Simulation summary

r2SCAN+U run on PrVO3 [P21/c] finished: volume = 12.0 Å^3/atom [measured: PrVO3 (Pm-3m): volume 11.77 Å³/atom (diffraction)]
r²SCAN run on BaHfF₆ [Cmme, No. 67] finished: single-particle level of the hole polaron measured from the VBM = 5.19 eV, stabilisation energy of the self-trapped hole relative to the delocalised hole = 2.172 eV
r²SCAN run on Sc2O3 [R-3c] finished: static relative permittivity = 19.0 [measured: Sc2O3 (phase not stated): static permittivity 14 (single crystal, 298 K, 50 Hz to 50 kHz)]
r2SCAN+rVV10 run on NaZn₂GaSe₄ [I4̄, No. 82] finished: area-weighted mean surface energy from the Wulff construction = 0.44 J/m2, Wulff area fraction of the main facet family = 71 %, equilibrium morphology flatness = 1.07, equilibrium crystal shape (ECS) elongation = 1, sphericity Ψ of the equilibrium particle shape = 0.91, energy of formation of a 5 nm nanocrystal = -0.754 eV/atom